When H-phase Ti2AlC is calculated with SevenNet-0 (machine-learned potential), the volume is 14.0 Å³ per atom.
We ran r²SCAN on body-centered tetragonal indium (at 1 GPa) and found that its volume is 25.7 Å³ per atom. Experiment gives In (I4/mmm) at ambient pressure a volume of 26.02 Å³/atom (diffraction).
When WC-type niobium mononitride is calculated with PET-OMAD-S (machine-learned potential), the volume is 10.7 Å³ per atom. In the lab, it shows a volume of 10.44 Å³/atom (diffraction).
When ScAgSn (F-43m, cubic) is calculated with rSCAN, the volume is 22.7 Å³ per atom. When ScAgSn (P-62m) is measured, the volume is 20.94 Å³/atom (293 K, diffraction).
We ran PW91 on C15 HfW2 and found that its volume is 18.5 Å³ per atom. In the lab, it shows a volume of 18.16 Å³/atom (diffraction).
When CoAl3 (P4/mmm, tetragonal) is calculated with EAM (force field), the volume is 15.2 Å³ per atom.
We ran MACE-MPA-0 (machine-learned potential) on NaCl-type strontium sulphide (-1% uniaxial strain along [001]) and found that its volume is 27.6 Å³ per atom. When unstrained SrS (Fm-3m) is measured, the volume is 27.14 Å³/atom (diffraction).
When CaRu2P2 (I4/mmm) is calculated with GGA-PBE, the volume is 16.3 Å³ per atom.
When Ta3Ru2Al (P4/mmm, tetragonal) is calculated with LDA, the volume is 15.6 Å³ per atom.
We ran PET-OMAD-S (machine-learned potential) on CsInSe2 (I4/mcm, tetragonal) and found that its volume is 32.2 Å³ per atom.
When Ti2NbCN2 (I4/mmm) is calculated with PET-MAD-S 1.6 (machine-learned potential), the volume is 10.2 Å³ per atom.
When LaYNb2O8 (C2, monoclinic) is calculated with PET-OMAD-S (machine-learned potential), the volume is 13.0 Å³ per atom.
We ran r2SCAN+D3(BJ) on rock salt sodium bromide (-1% uniaxial strain along [001]) and found that its volume is 25.4 Å³ per atom. As measured, unstrained NaBr (Fm-3m) has a volume of 26.65 Å³/atom (305 K, diffraction).
We ran PET-OMat-S (machine-learned potential) on AlBNP (P3m1, trigonal) (-0.5% uniaxial strain along [11-20]) and found that its volume is 11.6 Å³ per atom.
When wurtzite cadmium telluride (P6_3mc, hexagonal) is calculated with Stillinger-Weber (force field), the volume is 34.4 Å³ per atom. In experiments on CdTe (F-43m), the volume is 34.01 Å³/atom (diffraction).
We ran GGA-PBE on Zn2SSe (P-4m2) (-1% biaxial strain in the (001) plane) and found that its volume is 22.2 Å³ per atom.
When B2 Mo0.5W0.5 (Pm-3m, cubic) is calculated with rev-vdW-DF2, the volume is 15.9 Å³ per atom.
When fcc palladium is calculated with GGA-PBE, the volume is 15.5 Å³ per atom. In the lab, it shows a volume of 14.75 Å³/atom (diffraction).
When wurtzite boron phosphide (+1.6% biaxial strain in the (11-20) plane) is calculated with GGA-PBEsol, the volume is 11.9 Å³ per atom. Experiment gives unstrained BP (F-43m) a volume of 11.68 Å³/atom (diffraction).
When ordered Sn0.25Si0.75 (P-4m2, tetragonal) (+0.75% biaxial strain in the (001) plane) is calculated with PET-OMat-S (machine-learned potential), the volume is 24.0 Å³ per atom.
We ran GGA-PBEsol on HfTi2CN2 (P-3m1, trigonal) and found that its volume is 10.3 Å³ per atom.
We ran r²SCAN on fcc barium metal and found that its volume is 66.6 Å³ per atom. Experimentally, Ba (Im-3m) has a volume of 63.44 Å³/atom (300 K, diffraction).
When molybdenum phosphide (P-6m2, hexagonal) is calculated with PET-OMAD-S (machine-learned potential), the volume is 14.1 Å³ per atom. Experimentally, MoP (P-6m2) has a volume of 14.35 Å³/atom (diffraction).
When AlB2-type scandium diboride (P6/mmm, hexagonal) (at 20 GPa) is calculated with PET-OMAD-S (machine-learned potential), the volume is 8.9 Å³ per atom. Experimentally, ScB2 (P6/mmm) at ambient pressure has a volume of 10.08 Å³/atom (diffraction).
We ran r2SCAN+rVV10 on C (R-3m) (-2% biaxial strain in the (0001) plane) and found that its volume is 8.6 Å³ per atom. In experiments on unstrained C (Fd-3m), the volume is 5.67 Å³/atom (diffraction).
When HfPtSi (F-43m, cubic) (+2.4% biaxial strain in the (001) plane) is calculated with GGA-PBEsol, the volume is 18.8 Å³ per atom. As measured, unstrained HfPtSi (Pnma) has a volume of 15.91 Å³/atom (diffraction).
We ran r²SCAN on α-sodium cobalt oxide (+0.5% biaxial strain in the (0001) plane) and found that its volume is 9.3 Å³ per atom.
When LiMgAs (F-43m) is calculated with MS2, the volume is 19.5 Å³ per atom.
We ran LDA on δ-TiH2 (Fm-3m) (-3% biaxial strain in the (001) plane) and found that its volume is 6.8 Å³ per atom. Experiment gives unstrained TiH2 (Fm-3m) a volume of 7.42 Å³/atom (diffraction).
When GeSi7 (I-42m) is calculated with SevenNet-0 (machine-learned potential), the volume is 20.8 Å³ per atom.
We ran CHGNet 0.3.0 (machine-learned potential) on hcp strontium and found that its volume is 54.8 Å³ per atom. Experiment gives Sr (Fm-3m) a volume of 56.32 Å³/atom (diffraction).
We ran MEAM (force field) on L1₁-ordered PtCu (+3% biaxial strain in the (0001) plane) and found that its volume is 14.1 Å³ per atom.